First-principles data

Au3In2GaSb2 (Pmm2) by PET-OMAD-S (machine-learned potential) → bulk modulus 68 GPa
SnSi2 (P-3m1), substitutional P impurity at the Si site (next to 1 Si and 3 Sn), 1 out of 16 by DFT-LDA (remark: doubtful) → substitution energy -0.1 eV
Co (Fm-3m) by DFT (PBE) → magnetic moment 1.7 μB per atom; vs observed: saturation moment per atom = 1.7 μB (fcc, approximate value)
CaC2-type BaO2(001) slab, 10.4 Å thick film by DFT (PBE) → ionization energy 4.4 eV
PbSbO2Br (I4mm), neutral Pb antisite on the Sb site, 25-atom supercell by DFT-LDA → calculated widest gap near the Fermi level 2.006 eV, calculated gap between filled and empty levels 0.000 eV; vs observed: undoped PbSbO2Br (alloy, I4/mmm): band gap = 2.67 eV (UV/Vis diffuse reflectance)
Ni2Cu3 (R-3m), Pt substituting for Ni, 12.5% Pt by DFT (PBEsol) (remark: doubtful) → net spin moment of the cell 0.000 μB, largest spin moment on one atom 0.000 μB
ordered PbTe0.5S0.5 (P4/mmm) by PET-MAD-S 1.6 (machine-learned potential) → volume 31 Å³ per atom
ordered Mg0.5Zn0.5Br2 (P2/m) by PBE+D3 → electron effective mass 0.35 electron masses
Pt2Ga3 (P-3m1) by DFT (PBEsol) → formation energy -0.6 eV per atom
CoCuAl3 (P3m1) by DFT-LDA → volume 13 Å³ per atom
Sn3Ge6SeS5Te3 (P31m) by GLLB-SC → electron effective mass 0.27 electron masses
AgBeP (P4/nmm) by optB88-vdW → calculated band gap 0.0 eV